Computed values

We ran PBE on the As₄B₂Ga₃Sb (112̄0) surface (space group R3m, rhombohedral) (3.9 Å thick film) and found that its calculated electronic band gap is 1.29 eV.
When MoSi₂Ti (space group P6̄m2, hexagonal) is calculated with LDA, the calculated electronic band gap is 0.00 eV.
We ran r2SCAN+rVV10 on ordered Mg₀.₂₅Zn₀.₁₂₅Cd₀.₆₂₅O (space group Cm, monoclinic) and found that its calculated electronic band gap is 0.85 eV.
Experiment gives bulk Pt (Fm-3m) a band gap of 0 eV (a metal, no gap). When the (10-10) surface of hcp Pt (space group P63/mmc) (4.8 Å film) is calculated with PBE, the calculated electronic band gap is 0.00 eV.
In experiments on bulk SiO2 (amorphous, fused silica), the band gap is 8.9 eV. We ran HSE06 on the α-cristobalite silicon(IV) oxide (0 0 1) surface (space group P4₃2₁2, tetragonal) (8.8 Å thick film) and found that its calculated electronic band gap is 5.31 eV.
Experiment gives AlGaO3 (alloy, R-3c) a band gap of 6.45 eV (film, XPS energy-loss onset). We ran PBE on the AlGaO₃ (0001) surface (space group R3̄, rhombohedral) (17.7 Å thick film) and found that its calculated electronic band gap is 3.84 eV.
We ran WC on the ordered AlP₀.₅Sb₀.₅ (112̄0) surface (space group P3m1, trigonal) (6.1 Å thick film) and found that its calculated electronic band gap is 0.47 eV.
We ran PBE on the (001) surface of ZrOSe (space group P213) (5.8 Å film) and found that its calculated electronic band gap is 1.86 eV.
We ran PBE on Al₂Ru₄TaTi (space group P4/mmm, tetragonal) and found that its calculated electronic band gap is 0.00 eV.
When OsSi (P213) is measured, the band gap is 0.34 eV (cubic). We ran vdW-DF2 on FeSi-type osmium monosilicide and found that its calculated electronic band gap is 0.49 eV.
We ran r2SCAN on Se₆TaY (space group Pm, monoclinic) and found that its calculated electronic band gap is 0.00 eV.
Measurements on LaPt5 (CaCu5 type, P6/mmm) find a band gap of 0 eV (a metal, no gap). We ran PBEsol on LaPt₅ (space group Cmmm, orthorhombic) and found that its calculated electronic band gap is 0.00 eV.